MS2 run on cubic Laves phase ScCo2 finished: V/N = 13 Å^3/atom; vs observed: volume 13.63 Å³/atom (diffraction)